When Au2YSi2 [I4/mmm, No. 139] is calculated with PET-OMAD-S (machine-learned potential), the bulk modulus is 122 GPa.
We ran AM05 on Mg4Te3S [P-43m] and found that its energy of mixing from MgTe and MgS in the F-43m structure is 31.70 meV/atom.
We ran DFT (LDA) on ordered Al0.75Ga0.25O [C2, No. 5] (remark: doubtful: it includes the strain energy of another functional's geometry) and found that its energy of formation is -2.50 eV per atom.
We ran DFT-PBEsol on ordered Ta0.5Nb0.5Pt [C2/m, No. 12] (+1.6% biaxial strain parallel to (001)) and found that its volume is 16.2 Å³ per atom.
We ran HSE06+D3(BJ) on NbTe2H [R3m, No. 160] and found that its volume is 18.5 Å³ per atom.
When PbTiO3 (lead titanate) [P21/m, No. 11] is calculated with DFT (LDA), the volume is 14.3 Å³ per atom. When PbTiO3 (P4mm) is measured, the volume is 12.66 Å³/atom (90 K, diffraction).
When GaTaTiC [P-3m1, No. 164] ((0001) biaxial strain, ε_∥ = +3%, ε_⊥ = 0) is calculated with r2SCAN+SOC, the density of states within about 0.2 eV of the Fermi level is 0.328 states/eV per atom, the energy relative to the unstrained cell is 31.26 meV/atom and the mean in-plane stress, positive in tension is 11.25 GPa.
We ran DFT (r2SCAN) on K2FrI2Br [Cm, No. 8] (lattice fixed to that of FrRb2I2Br) and found that its computed smallest direct gap is 4.080 eV.
When FeNi2HgN [P4/mmm] (on the lattice of FeNi2ZnN) is calculated with PBEsol+SOC, the density of states within about 0.2 eV of the Fermi level is 0.852 states/eV per atom, the largest spin moment on one atom is 1.946 μB and the largest orbital moment on one atom, in size is 0.049 μB.
We ran DFT-PBEsol on Sn2CGe [P63mc, No. 186] (-3.6% biaxial strain parallel to (10-10)) and found that its volume is 20.9 Å³ per atom.
When Zn5Pb2S5Te2 [R3m, No. 160] is calculated with PET-OMat-S (machine-learned potential) (remark: without LO-TO splitting), the top optical phonon is 306 cm⁻¹.
When Hf2Ti2O [P4/mmm] is calculated with PET-OMAD-S (machine-learned potential), the lowest optical phonon at the zone centre (negative if imaginary) is 122.9 cm⁻¹.
When Bi2CdK4 [R-3m, No. 166] is calculated with PET-OMat-S (machine-learned potential), the volume is 48.7 Å³ per atom.
When Hf2ZrIn3 [Cmmm] is calculated with DFT-PBEsol, the lowest optical phonon at the zone centre (negative if imaginary) is 105.3 cm⁻¹.
We ran DFT-PBEsol on TiVHf2N4 [Pmm2, No. 25] and found that its energy of formation is -1.67 eV per atom.
When AlGaLi2O4 [I-4, No. 82] is calculated with DFT-PBEsol, the static permittivity is 6.4.
We ran DFT (LDA) on BiSc4Sb3 [Cmmm, No. 65] and found that its density of states within about 0.2 eV of the Fermi level is 0.194 states/eV per atom.
We ran rVV10 on AuSbS2 [Pnma, No. 62] (remark: without LO-TO splitting) and found that its top optical phonon is 299 cm⁻¹.
We ran PET-OMat-S (machine-learned potential) on Al2In2N3As [Cmm2, No. 35] (under 1.5 GPa pressure) and found that its volume is 15.6 Å³ per atom.
We ran r2SCAN+rVV10 on In2Pb2STe4 [R3m, No. 160] and found that its density is 7.026 g/cm³, its mean distance to the nearest neighbour is 2.919 Å, its lattice constant a is 4.286 Å, its lattice constant c is 52.89 Å and its mean distance from the In site to its 6 nearest neighbours is 3.023 Å.
When Zn5MgSe6 [P3m1, No. 156] is calculated with DFT (r2SCAN), the static permittivity is 8.9.
When ordered Hf0.5Zr0.5O2 [I-4m2, No. 119] (under 10 GPa pressure) is calculated with hybrid DFT (HSE06), the computed smallest direct gap is 5.812 eV.
When Co3Mn3Zr3SiGe2 [Imm2, No. 44] is calculated with DFT-PBEsol, the volume is 13.1 Å³ per atom.
We ran DFT (r2SCAN) on PtAgCaGe2 [I-4m2, No. 119] and found that its resistivity from phonons at 300 K (in the basal plane) is 34.86 μΩ cm, its resistivity from phonons at 300 K (along c) is 20.75 μΩ cm, its electron-phonon coupling constant λ is 0.701 and its electrons' mean free path at 300 K is 4.972 nm.
We ran DFT (r2SCAN) on Al4ZnAs4S [R3m, No. 160] (+0.8% biaxial strain parallel to (0001)) and found that its static permittivity is 10.3.
When Pd2Mg3Ca2 [C2/m, No. 12] (+1% biaxial strain parallel to (001)) is calculated with DFT (r2SCAN), the longest distance from Ca to its first shell of neighbours is 3.778 Å and the strain normal to the (001) plane is -0.968 %.
We ran hybrid DFT (HSE06) on B3N2As [I-4m2] (+2.25% uniaxial strain along [110]) and found that its computed band gap is 1.79 eV.
We ran hybrid DFT (HSE06) on AlZr4C2Sb [P-6m2, No. 187] and found that its computed band gap is 0.00 eV.
When AlZn3 [Pm-3m, No. 221] is calculated with DFT-PBEsol, the density of states within about 0.4 eV of the Fermi level is 0.283 states/eV per atom and the highest zone-centre vibration of the computed cell is 263.0 cm⁻¹.
We ran DFT (r2SCAN) on Ru4Nb5Hf3 [I4/mmm, No. 139] ([001] axis strained uniaxially by +1%) and found that its density of states within about 0.4 eV of the Fermi level is 0.701 states/eV per atom, its energy relative to the unstrained cell is 0.445 meV/atom and its uniaxial stress, positive in tension is 1.108 GPa.
We ran MACE-MPA-0 (machine-learned potential) on Sn3GeTe4 [Pm-3m] and found that its energy of formation is -0.24 eV per atom.
When Ta4ZrHf3N4 [I4mm, No. 107] is calculated with PET-OMat-S (machine-learned potential), the transverse speed of sound in a polycrystal is 2.756 km/s and the elastic Debye temperature is 377.3 K.